Formula  Space group  System  Theory  Remark  V/N [Å^3/atom]  lab value
ordered AlP0.5As0.5  R3m  -  PBEsol  doubtful: it relaxed to a cell whose proportions differ from the given one's by over 8%  21.7  -
H8Mn3P2O12  P21/c  -  PBEsol  not the ground state  9.2  -
In3GaAl2As5P  Cm  -  LAK  -  26.1  -
YHg2Ga2  I4/mmm  -  r2SCAN  -  21.8  -
C8H8N2Se2  C2/c  at 3 GPa  r2SCAN+D3(BJ)  -  9.7  -
C7H12Cl6N6O6  C2  -  PET-OMat-S+D3(BJ) (machine-learned potential)  -  12.0  volume = 12.30 Å³/atom (295 K, diffraction)
CoAl6  R-3m  no spin  PBEsol  -  14.9  -
Sc2Zr3Co2  C2/m  at 3 GPa  r2SCAN  -  19.0  -
delafossite silver gallate  R-3m  +1.6% uniaxial strain along [0001]  PBEsol  -  12.0  unstrained AgGaO2 (Pna21): volume = 13.59 Å³/atom (293 K, diffraction)
ordered SnS0.2Se0.8  C2/m  at 3 GPa  PBEsol  -  24.6  -
ScMnSe3  Pnma  -  r2SCAN  -  21.1  -
CaGaSn  P63/mmc  at 1 GPa  r2SCAN  -  25.1  -
SrP2PtO6  R-3m  -  r2SCAN  -  12.8  -
ScAgCu4  F-43m  -  r2SCAN  -  13.9  -
HfMnIr2Co2Ga2  P-4m2  -  r2SCAN  -  13.8  -
SiPH6F  R3m  -  rev-vdW-DF2  -  14.3  -